Computed values

ZrCuKS3 (Cmcm) was studied in DFT (PBE), where its calculated smallest valence-to-conduction band separation at the same k-point equals 0.62 eV. In experiments on it, the band gap is 1.4 eV (powder, diffuse reflectance).